Crystal & Symmetry & Case & Theory & Result & measured \\
\hline
mercury ruthenium oxide (HgRu2O6) & P-31m, No. 162 & - & r²SCAN & formation energy -0.89 eV/atom & - \\
AgP2 (silver diphosphide) & P2_1/c, No. 14 & - & HSEsol & volume per atom 18.4 Å³/atom & volume = 18.76 Å³/atom (diffraction) \\
alpha-hafnium nitride bromide & - & - & HSEsol & formation energy -1.88 eV/atom & - \\
Ag2WO4 (silver tungstate) & Cm, No. 8 & - & HSE06 & magnetic moment per atom 0.00 μB/atom & - \\
calcium iron oxide (Ca3Fe2O6) & I4/mmm, No. 139 & - & r²SCAN & crystallographic density Dx 4.01 g cm⁻³; signed distance to the hull of all other phases (positive above) 31 meV per atom; cohesive energy of the solid 5.50 eV/atom & - \\
ScMgSi & P4/nmm & - & r²SCAN & formation energy -0.45 eV/atom & - \\
BaClH3Sr & P3m1, No. 156 & - & r2SCAN+rVV10 & formation energy -1.27 eV/atom & - \\
gadolinium silver sulfide (GdAgS2) & R-3m, No. 166 & - & r2SCAN+rVV10 & maximum magnetic moment on an individual atom 6.95 μB; μ0M 0.00 T; energy advantage of parallel spin alignment over the best alternative arrangement -3 meV per magnetic atom & - \\
sodium zirconium sulfide (Na2ZrS3) & C2/m, No. 12 & - & HSE06 & calculated smallest direct band-gap energy Eg,dir 2.83 eV & - \\
magnesium titanium oxide (MgTi2O2) & R-3m, No. 166 & - & r²SCAN & shear modulus G 120 GPa; E 297 GPa & - \\
rubidium manganese sulfide (Rb2Mn3S4) & Ibam, No. 72 & - & r²SCAN & crystallographic density Dx 3.47 g cm⁻³; signed distance to the hull of all other phases (positive above) -75 meV per atom; cohesive energy of the solid 3.87 eV/atom & density = 3.37 g/cm³ (orthorhombic, Cs2Mn3S4 type, single crystal, pycnometry) \\
Lu2Zr3O9 & C2 & - & r²SCAN & formation energy -3.77 eV/atom & - \\
Ca5Ni2B4N6 & P-4m2 & no spin & PBE & formation energy -0.96 eV/atom & - \\
intermetallic MgTiCu2 & P4/mmm, No. 123 & - & r²SCAN & formation energy -0.08 eV/atom & - \\
Gd2ONH & P3m1 & - & r²SCAN & crystallographic density Dx 8.29 g cm⁻³; signed distance to the hull of all other phases (positive above) 31 meV per atom; cohesive energy of the solid 5.73 eV/atom & - \\
cesium cobalt chloride (CsCoCl4) & P2_1/c, No. 14 & - & r2SCAN+U+rVV10 & maximum magnetic moment on an individual atom 2.13 μB; μ0M 0.14 T; energy advantage of parallel spin alignment over the best alternative arrangement 2 meV per magnetic atom & - \\
CrH3O3 & P31m, No. 157 & - & PBE & formation energy -1.29 eV/atom & CrH3O3 (phase not stated): formation enthalpy = -247.1 kcal/mol, or -1.531 eV/atom (298 K) \\
Li2ThSe3 & R-3 & - & rev-vdW-DF2 & calculated energy gap 2.10 eV & - \\
O6PtSi2 & P-1, No. 2 & - & r2SCAN+rVV10 & formation energy -2.15 eV/atom & - \\
Ag7GeO4 & F-43m, No. 216 & - & r²SCAN & formation energy -0.34 eV/atom & - \\
intermetallic Y2Zn3Bi4 & P6_3/mmc, No. 194 & - & r²SCAN & magnetic moment per atom 0.00 μB/atom & - \\
rubidium beryllium fluoride (RbBe2F5) & C2, No. 5 & - & r²SCAN & crystallographic density Dx 2.93 g cm⁻³; signed distance to the hull of all other phases (positive above) -10 meV per atom; cohesive energy of the solid 5.03 eV/atom & - \\
potassium iron oxide (K2Fe6O9) & P-1, No. 2 & - & r2SCAN+U & volume per atom 13.5 Å³/atom & - \\
strontium zinc nitride (SrZn2N2) & P-3m1, No. 164 & - & r2SCANh & magnetic moment per atom 0.00 μB/atom & - \\
potassium nickel germanide (K3NiGe5) & R32, No. 155 & - & r²SCAN & formation energy -0.16 eV/atom & - \\
BeCFLiO3 & Cc, No. 9 & - & HSE06 & formation energy -2.28 eV/atom & - \\
potassium strontium uranium oxide (K4SrU3O12) & Im-3m, No. 229 & - & r2SCAN+rVV10 & magnetic moment per atom 0.00 μB/atom & - \\
Ti2CF2 & P-3m1 & - & r2SCAN+rVV10 & shear modulus G 54 GPa; E 135 GPa & - \\
intermetallic YHf4TaGa4 & Pm, No. 6 & - & r²SCAN & volume per atom 19.6 Å³/atom & - \\
cobalt manganese sulfide (CoMnS2) & P3m1, No. 156 & - & r2SCAN+rVV10 & magnetic moment per atom 0.00 μB/atom & - \\
B6Cr4O15 & P2_1, No. 4 & - & r2SCAN+U & volume per atom 10.6 Å³/atom & - \\
cesium lead oxide (Cs2PbO3) & Cmcm, No. 63 & - & r2SCAN+rVV10 & magnetic moment per atom 0.00 μB/atom & - \\